Simulation summary

PET-OMat-S (machine-learned potential) predicts that hexagonal Rb₄CuAsBr₃ (#187) has a Hill shear modulus of 3.48 GPa, a Hill Young's modulus E_H of 9.52 GPa, a C11 of 13.23 GPa, a C12 of 9.77 GPa, a C13 of 3.57 GPa and a C33 of 61.91 GPa.
LDA predicts that cubic SnSi₇ (#215) has a Hill shear modulus of 54.44 GPa, a Hill Young's modulus E_H of 135.2 GPa, a C11 of 142.3 GPa, a C12 of 59.58 GPa, a C44 of 65.42 GPa and a polycrystalline Poisson's ratio ν (Hill average) of 0.241.
PET-OMat-S (machine-learned potential) gives trigonal Cd₅HgSe₅Te (#156) a Hill shear modulus of 14.55 GPa, a Hill Young's modulus E_H of 39.07 GPa, a C11 of 61.48 GPa, a C12 of 33.82 GPa, a C13 of 27.56 GPa and a C33 of 71.30 GPa.
PBEsol predicts that WZ InP has a Hill shear modulus of 31.97 GPa, a Hill Young's modulus E_H of 82.67 GPa, a C11 of 112.9 GPa, a C12 of 48.99 GPa and a C13 of 36.43 GPa. As measured, InP (F-43m) has a shear modulus of 34.3 GPa (isotropic average of measured elastic constants) and a Young's modulus of 86 GPa.
PET-OMAD-S (machine-learned potential) gives orthorhombic HfZr₅Ti₄Si₆ (#38) a Hill shear modulus of 72.73 GPa and a Hill Young's modulus E_H of 182.6 GPa.
SevenNet-0 (machine-learned potential) predicts that orthorhombic Al₃BN₂As₂ (#25) (remark: doubtful: it relaxed to a cell whose proportions differ from the given one's by over 8%) has a Hill shear modulus of 35.94 GPa and a Hill Young's modulus E_H of 97.73 GPa.
SevenNet-0 (machine-learned potential) gives Sr2PbTiO6 (P4mm) (remark: doubtful: it relaxed to a cell whose proportions differ from the given one's by over 8%) a Hill shear modulus of 33.37 GPa, a Hill Young's modulus E_H of 86.67 GPa, a C11 of 163.0 GPa, a C12 of 76.55 GPa, a C13 of 53.83 GPa and a C33 of 60.05 GPa.
PET-OMAD-S (machine-learned potential) predicts that tetragonal Y₆SiC₂Pb (#123) has a Hill shear modulus of 65.20 GPa, a Hill Young's modulus E_H of 153.9 GPa, a C11 of 189.2 GPa, a C12 of 25.99 GPa, a C13 of 25.35 GPa and a C33 of 190.1 GPa.
SevenNet-0+D3(BJ) (machine-learned potential) gives rhombohedral MoSeTe (#160) a Hill shear modulus of 19.00 GPa, a Hill Young's modulus E_H of 50.92 GPa, a C11 of 115.7 GPa, a C12 of 67.77 GPa, a C13 of 20.46 GPa and a C33 of 67.01 GPa.
r²SCAN+rVV10 gives hexagonal YN (#194) (started as NiAs type) a Hill shear modulus of 95.37 GPa, a Hill Young's modulus E_H of 238.6 GPa, an energy difference ΔE vs. the rock salt (B1) structure of 362.5 meV atom⁻¹, a polycrystalline Poisson's ratio ν (Hill average) of 0.251 and a longitudinal sound velocity v_l (polycrystalline) of 7.069 km s⁻¹.
MACE-MPA-0 (machine-learned potential) gives trigonal SnGe₂SeTe₂ (#156) a Hill shear modulus of 13.58 GPa, a Hill Young's modulus E_H of 35.44 GPa, a C11 of 66.74 GPa, a C12 of 21.11 GPa, a C13 of 22.57 GPa and a C33 of 29.24 GPa.
PET-OMat-S (machine-learned potential) gives rhombohedral Li₂Al₄PtNi (#166) a Hill shear modulus of 62.79 GPa, a Hill Young's modulus E_H of 158.8 GPa, a C11 of 220.2 GPa, a C12 of 69.72 GPa, a C13 of 45.24 GPa and a C33 of 249.9 GPa.